Formula, Space group, System, experiment, Theory, ΔH_f [eV atom⁻¹]
CuAuI2, #66, -, -, r2SCAN+rVV10, 0.02
PbAlF5, #11, -, -, r2SCAN, -3.30
RbNa8Ga3P6, Pnma, -, -, r2SCAN, -0.56
Zn2(NH2)F3, C2, -, -, r2SCAN+rVV10, -1.61
SrPb2AuO6, Cmmm, -, -, r2SCAN, -1.31
Zr2CoCuSn2, #156, -, -, r2SCAN, -0.46
Hf6Be22B, #225, -, -, r2SCAN, -0.14
hafnium trisulphide, #11, -, -, HSE06+D3, -1.41
CaZnPF, R-3m, -, -, r2SCAN, -2.09
Ta2CSe2, R-3m, -, -, optB86b-vdW, -0.80
CsI3, Pnma, -, formation enthalpy -361 kJ/mol (orthorhombic), r2SCAN+rVV10, -0.95
InSiHS, #31, -, -, r2SCAN+rVV10, -0.31
ScI3Cl2, C2/c, -, -, r2SCAN+rVV10, -1.39
Tl5O2Cl, #6, -, -, HSE06, -0.58
β-trimagnesium diarsenide, #164, -, "Mg3As2 (phase not stated): formation enthalpy -440 kJ/mol (298 K, Knudsen effusion mass spectrometry)", r2SCAN, -0.76
Cs3RhCl2F4, #87, -, -, r2SCAN+rVV10, -2.32
InTaS2, #194, -, -, r2SCAN+rVV10, -0.98
bismuth telluride bromide, #156, -, "formation enthalpy -127.2 kJ/mol (298 K, from decomposition vapour pressure data)", r2SCAN+D4, -0.56
lucabindiite (KAs4O6Cl), -, -, -, rev-vdW-DF2, -1.43
CsSnVO4, #164, -, -, r2SCAN+rVV10, -2.23
AgLaOS, #129, -, -, r2SCAN+rVV10, -2.25
zirconium(IV) chloride, #29, -, ZrCl4 (P2/c): formation enthalpy -981 kJ/mol (298 K), r2SCAN+rVV10, -2.16
K2ScPb6, #164, -, -, r2SCAN, -0.19
KLi6BiO6, #166, -, -, HSE06, -1.71
Sr3CuZnN3, #107, -, -, r2SCAN, -0.60
PbSn2, #141, -, -, r2SCAN, 0.09
AuSb2, Pa-3, -, formation enthalpy -19.5 kJ/mol (298 K), r2SCAN, -0.06
MgIrH4, #123, -, -, r2SCAN, 0.07
LiRh2B2, #141, -, -, r2SCAN, -0.27
Rb3NaTa4O12, #38, NSP calculation, -, r2SCAN, -2.84
Ca3PtN, Cmcm, -, -, r2SCAN+rVV10, -0.86
TlCaI3, Cmcm, -, -, r2SCAN+rVV10, -1.41